IrAsTe (Pmn2₁), biaxially strained by -2% in the (100) plane by PBEsol => E_strain 15.03 meV per atom, average in-plane stress (tensile positive) -6.113 GPa
BiVNbTi (I4/mmm) by AM05 => electronic density of states near the Fermi level (within about 0.4 eV) 0.875 states/eV per atom
AlInBP₃ (Cm) by r²SCAN => highest Gamma-point phonon wavenumber of the calculated cell 686.4 cm^-1
Ga₂PAs (P3m1) by HSE06 => computed band-gap energy 1.66 eV; vs measured: Ga2PAs (alloy, F-43m): band gap = 2.0 eV (300 K)
PbIn₂BaO₆ (R-3) by HSE06 => computed E_g (direct) 3.342 eV
ZnZr₂Mg₂ (I4/mmm) by PET-MAD-S 1.6 (machine-learned potential) => E_form -0.12 eV per atom
Ni₂SrSi₂N (Fmmm) by HSE06 => computed band-gap energy 0.00 eV
V5S4 (I4/m) by PET-OMat-S (machine-learned potential) => average volume per atom 14.2 A^3/atom; vs measured: volume = 14.47 Å³/atom (diffraction)
GaPbTlCl₆ (P3) by LDA => average volume per atom 23.4 A^3/atom
BeMgCsCl₅ (P1) by r²SCAN0 => computed band-gap energy 7.88 eV
L10 PdMn (P4/mmm), +1% uniaxial deformation along [001] by rSCAN => magnetic moment per atom 0.00 μB per atom
La2InGa3Al4 (Amm2), +0.8% uniaxial strain along [001] by PBEsol (remark: without LO-TO splitting) => top zone-centre optical mode 292 cm^-1